Simulation summary

Task: estimate the BEEF-vdW result for Pb2SeS3 (space group Fmm2, No. 42).
Answer: volume 25.8 Å^3/atom

Task: estimate the PBEsol+SOC result for RuPdGa2 (space group Fm-3m, No. 225).
Answer: calculated band-gap energy 0.00 eV

Task: estimate the HSE result for cubic antiperovskite Ca3GeO.
Answer: calculated smallest valence-to-conduction band gap at the same k-point 0.496 eV
Measurements on Ca3GeO (Imma) find a band gap of 0.8 eV (powder, diffuse reflectance).

Q: What does DFT-LDA give for IrPt (space group Pm-3m, No. 221)?
A: The density of states N(E) averaged over approximately E_F ± 0.2 eV is 1.510 states/eV per atom and the mean Fermi speed is 3.448 10⁵ m/s.